formula	symmetry	case	theory	remark	result	measured
Mo	-	-	PBEsol	-	electron-phonon interaction constant lambda 0.427; electron mean free path λ (300 K) 12.75 nm	electron–phonon coupling constant = 0.41 (by McMillan's formula, inverted McMillan formula from Tc and the Debye temperature)
InAuSn	F-43m	-	r2SCAN	doubtful: two programs disagree under PBEsol	electron-phonon interaction constant lambda 0.469	-
W2Mo	Cmmm	-	r2SCAN	-	electron-phonon interaction constant lambda 0.305; electron mean free path λ (300 K) 15.65 nm	-
AlCuTa	Imma	-	r2SCAN	-	electron-phonon interaction constant lambda 0.265; electron mean free path λ (300 K) 6.922 nm	-
W₃Ta	Cmcm	-	r2SCAN	-	electron-phonon interaction constant lambda 0.168; electron mean free path λ (300 K) 26.20 nm	-
Al₂RhLi	Fm3̄m	-	r2SCAN	-	electron-phonon interaction constant lambda 0.408; electron mean free path λ (300 K) 10.39 nm	-
W₃V₅	Cmmm	-	r2SCAN	-	electron-phonon interaction constant lambda 0.725; electron mean free path λ (300 K) 4.330 nm	-
HfTaWMo	Pm	on the lattice of TiTaWMo	r2SCAN	-	electron-phonon interaction constant lambda 0.641; electron mean free path λ (300 K) 5.226 nm	-
W₂NbTa	P2/m	-	r2SCAN	-	electron-phonon interaction constant lambda 0.440; electron mean free path λ (300 K) 10.26 nm	-
Ni₄LaMg	F4̄3m	-	r2SCAN	-	electron-phonon interaction constant lambda 0.196; electron mean free path λ (300 K) 6.405 nm	-
GaLu₃N	Pm3̄m	-	r2SCAN	-	electron-phonon interaction constant lambda 0.256; electron mean free path λ (300 K) 8.648 nm	-
MoHfB₄	Immm	-	r2SCAN	-	electron-phonon interaction constant lambda 0.642; electron mean free path λ (300 K) 6.416 nm	-
PtSi₂	Pnnm	-	PBEsol	-	electron-phonon interaction constant lambda 0.388; electron mean free path λ (300 K) 7.943 nm	-
IrAg3	Cmmm	on the lattice of IrRh3	PBEsol	-	electron-phonon interaction constant lambda 0.224; electron mean free path λ (300 K) 17.53 nm	-
AlNb	Cm	-	r2SCAN	-	electron-phonon interaction constant lambda 0.560; electron mean free path λ (300 K) 2.362 nm	-
Mo₃VN₄	P6̄m2	+3.6% [0001]/[11̄00] shear strain	r2SCAN	doubtful	electron-phonon interaction constant lambda 0.973; electron mean free path λ (300 K) 3.268 nm	-
AuSb	Cmcm	-	r2SCAN	-	electron-phonon interaction constant lambda 0.474; electron mean free path λ (300 K) 9.792 nm	-
NiCu3	Pm-3m	-	PBEsol	-	electron-phonon interaction constant lambda 0.098; electron mean free path λ (300 K) 28.55 nm	-
NbZr₃C₄	Cmmm	-	r2SCAN	-	electron-phonon interaction constant lambda 0.469; electron mean free path λ (300 K) 7.708 nm	-
Mo₃Ti	Cmcm	-	PBEsol	-	electron-phonon interaction constant lambda 0.314; electron mean free path λ (300 K) 10.72 nm	-
TaNbB₂	Pmc2₁	-	r2SCAN	-	electron-phonon interaction constant lambda 0.212; electron mean free path λ (300 K) 16.80 nm	-
CaYCu2Ga4	Amm2	-	r2SCAN	-	electron-phonon interaction constant lambda 0.271; electron mean free path λ (300 K) 10.90 nm	-
ZnLi₃	Fm3̄m	-	r2SCAN	doubtful: two programs disagree under PBEsol	electron-phonon interaction constant lambda 0.867	-
W2IrAg	Pmmm	-	r2SCAN	-	electron-phonon interaction constant lambda 0.528; electron mean free path λ (300 K) 7.231 nm	-
WRhPt	Imm2	-	r2SCAN	-	electron-phonon interaction constant lambda 0.422; electron mean free path λ (300 K) 8.438 nm	-
AlPt₇	Fm3̄m	-	r2SCAN	-	electron-phonon interaction constant lambda 0.536; electron mean free path λ (300 K) 4.450 nm	-
TiNbTaN₃	Amm2	-	r2SCAN	-	electron-phonon interaction constant lambda 0.383; electron mean free path λ (300 K) 4.210 nm	TiNbTaN3 (alloy, Fm-3m): electron–phonon coupling constant = 0.61 (by McMillan's formula, McMillan formula from Tc and calorimetric Debye temperature)
Al₃Ca₂	Immm	-	r2SCAN	-	electron-phonon interaction constant lambda 0.455; electron mean free path λ (300 K) 7.784 nm	-
CuAsTe	Pmn21	-	r2SCAN	-	electron-phonon interaction constant lambda 0.465; electron mean free path λ (300 K) 6.075 nm	-
W₂VC₂N	Amm2	in the NbW₂C₂N lattice	PBEsol	doubtful	electron-phonon interaction constant lambda 0.104; electron mean free path λ (300 K) 21.42 nm	-
GaCuY₂	Fm3̄m	-	r2SCAN	doubtful: two programs disagree under PBEsol	electron-phonon interaction constant lambda 0.554	-
CoRuSc₂	Fm3̄m	-	PBEsol	-	electron-phonon interaction constant lambda 0.156; electron mean free path λ (300 K) 20.35 nm	-